Simulation summary

Within MACE-MPA-0 (machine-learned potential), AgCu$_{2}$Ga [#216] (remark: without LO-TO splitting) is found to have a top zone-centre optical mode of 173 cm⁻¹.
Experimentally, unstrained Ga2PAs (alloy, F-43m) has a band gap of 2.0 eV (300 K). Ga$_{2}$PAs [#31] (under biaxial strain of +2% in the (001) plane) was studied in DFT-r2SCAN, where its computed VBM–CBM gap equals 1.32 eV.
As measured, BP (F-43m) has a volume of 11.77 Å³/atom (diffraction). BP [#194] was studied in GFN1-xTB (tight binding) (remark: doubtful: it relaxed to a cell whose proportions differ from the given one's by over 8%), where its V/N equals 10.7 Å^3/atom.
Pb$_{2}$ZrTiO$_{6}$ [#123] (under 5 GPa pressure) was studied in LAK, where its V/N equals 13.4 Å^3/atom.
Within PET-MAD-S 1.6 (machine-learned potential), BaZn2Si2 [Imm2] is found to have a frequency of the lowest Γ-point optical mode (negative values denote imaginary frequencies) of 71.78 cm⁻¹.
Within DFT (LDA), Ge3Cl8 [P21/c] (+1.6% uniaxial strain along [010], other dimensions held) (remark: doubtful) is found to have an electron effective mass m* of 1.46 m_e.
AlNbO$_{4}$ [#65] was studied in DFT (LDA), where its computed direct gap E$_{g}$,dir equals 1.391 eV.
Within DFT (LDA), LaSb$_{2}$As$_{3}$ [#187] (under biaxial strain of -0.75% in the (10-10) plane) is found to have an electronic density of states near the Fermi level (within about 0.2 eV) of 0.375 states/eV per atom, a strain energy E$_{s}$ of 0.889 meV atom⁻¹ and a mean in-plane stress (negative in compression) of -0.727 GPa.
A two-dimensional (2D) nanosheet of Ta$_{3}$NbS$_{8}$ (both in-plane lattice constants changed by +2%) was studied in DFT-PBEsol, where its frequency of the lowest Γ-point optical mode (negative values denote imaginary frequencies) equals 87.98 cm⁻¹.
Within DFT-r2SCAN, YSc$_{4}$GaN$_{6}$ [#65] is found to have a formation energy per atom of -1.72 eV atom⁻¹.
NbWRu2O8 [P2/m] was studied in DFT-r2SCAN (remark: doubtful: it includes the strain energy of another functional's geometry), where its formation energy per atom equals -1.87 eV atom⁻¹.
InAl$_{4}$P$_{3}$As$_{2}$ [#160] (under biaxial strain of +2.4% in the (0001) plane) was studied in DFT-PBE, where its out-of-plane strain normal to (0001) equals -1.167 %.